DFT results

orthorhombic W<sub>2</sub>Co<sub>3</sub>PtNi<sub>2</sub> intermetallic (Pmm2), same cell size and shape as Fe<sub>2</sub>Co<sub>3</sub>PtNi<sub>2</sub> by HSE => calculated E<sub>gap</sub> 0.00 eV
monoclinic In<sub>2</sub>Ga<sub>2</sub>STe<sub>5</sub> (Cm), (100) in-plane biaxial strain of +3% by DFT-LDA => calculated E<sub>gap</sub> 0.00 eV
orthorhombic Pd<sub>2</sub>CuSn intermetallic (Pmma) by GGA-PBEsol => calculated E<sub>gap</sub> 0.00 eV
trigonal SrMg<sub>2</sub>Sb<sub>2</sub>O<sub>8</sub> (P-3), same cell size and shape as SrMg<sub>2</sub>P<sub>2</sub>O<sub>8</sub> by r²SCAN => calculated E<sub>gap</sub> 3.39 eV
cubic Cs<sub>2</sub>RbIrO<sub>6</sub> (cesium rubidium iridium oxide) (Fm-3m) by HSE => calculated E<sub>gap</sub> 1.44 eV
tetragonal Rb<sub>2</sub>Cu<sub>2</sub>TiS<sub>4</sub> (rubidium copper titanium sulfide) (P4<sub>2</sub>/mcm), (001) in-plane biaxial strain of +0.5% by HSE => calculated E<sub>gap</sub> 2.70 eV; vs lab value: unstrained Rb2Cu2TiS4 (P42/mcm): band gap 2.19 eV (optical absorption)
chalcopyrite silver aluminum selenide, (001) in-plane biaxial strain of -1% by AM05 => calculated E<sub>gap</sub> 1.17 eV; vs lab value: unstrained AgAlSe2 (chalcopyrite, I-42d): band gap 2.55 eV
monoclinic ScTaS<sub>4</sub> (scandium tantalum sulfide) (P2/m) by HSE06+D3 => calculated E<sub>gap</sub> 0.74 eV
CsKMg2BiSb (Aem2) by AM05 => calculated E<sub>gap</sub> 0.73 eV
trigonal Mg<sub>3</sub>HgZn<sub>4</sub>Se<sub>8</sub> (magnesium mercury zinc selenide) (P3m1), -3% biaxial strain in (0001), no Poisson relaxation by HSE => calculated E<sub>gap</sub> 1.60 eV
trigonal barium disilicide, +1.5% biaxial strain in (11-20), no Poisson relaxation by WC => calculated E<sub>gap</sub> 0.00 eV; vs lab value: unstrained BaSi2 (Pnma): band gap 1.24 eV (diffuse reflectance)
triclinic Sn<sub>4</sub>Ge<sub>10</sub>SiC (P1) by GGA-PBEsol => calculated E<sub>gap</sub> 0.00 eV
triclinic C<sub>4</sub>H<sub>8</sub>N<sub>2</sub>O<sub>2</sub>S (P-1) by r²SCAN+D4 => calculated E<sub>gap</sub> 2.72 eV
trigonal Ti<sub>5</sub>Mo<sub>4</sub> intermetallic (P-3m1) by HISS => calculated E<sub>gap</sub> 0.00 eV
tetragonal HfZrPt<sub>2</sub>Pd<sub>4</sub> intermetallic (P4/mmm), (110) in-plane biaxial strain of +1.6% by HSE => calculated E<sub>gap</sub> 0.00 eV
tetragonal SiGe<sub>7</sub> (P-4m2) by HSE => calculated E<sub>gap</sub> 0.76 eV
Sc2Te3 (Fddd), +1.2% shear strain between [100] and [001] by SCAN0 => calculated E<sub>gap</sub> 1.50 eV
tetragonal SrLaScO<sub>4</sub> (strontium lanthanum scandium oxide) (I4mm) by DSH => calculated E<sub>gap</sub> 6.01 eV
NaLi2Rh3S6 (R-3) by HSE => calculated E<sub>gap</sub> 2.11 eV
orthorhombic AlSeCl (Pmmn) by HSE06+D3 => calculated E<sub>gap</sub> 2.13 eV
rhombohedral Sb<sub>4</sub>Te<sub>3</sub> (R-3m) by HSE06+D3(BJ) => calculated E<sub>gap</sub> 0.00 eV
cubic TaB<sub>12</sub> (tantalum boride) (Fm-3m) by HSE => calculated E<sub>gap</sub> 0.00 eV
monoclinic BaPd<sub>2</sub>S<sub>4</sub> (barium palladium sulfide) (P2<sub>1</sub>/m), (001) in-plane biaxial strain of +0.8% by evGW0@PBEsol => calculated E<sub>gap</sub> 1.69 eV
orthorhombic BeZnSeTe (Pmm2), (010) in-plane biaxial strain of -1% by HSE => calculated E<sub>gap</sub> 2.23 eV